First-principles data

TM run on cubic Si₃N₄, +1.5% (111) biaxial strain finished: volume = 8.5 Å³/atom; vs lab value: unstrained Si3N4 (P63/m): volume 10.40 Å³/atom (295 K, diffraction)
PBEsol run on Cu₂W₃Ta (Cmmm), uniaxially strained by +3% along [010] finished: volume = 14.9 Å³/atom
EAM (force field) run on Ni₄CuCo₃ (Cm) finished: volume = 11.1 Å³/atom
PBEsol run on CuMn₄Hf₅ (P4/mmm), uniaxially strained by +1.2% along [110] finished: volume = 15.5 Å³/atom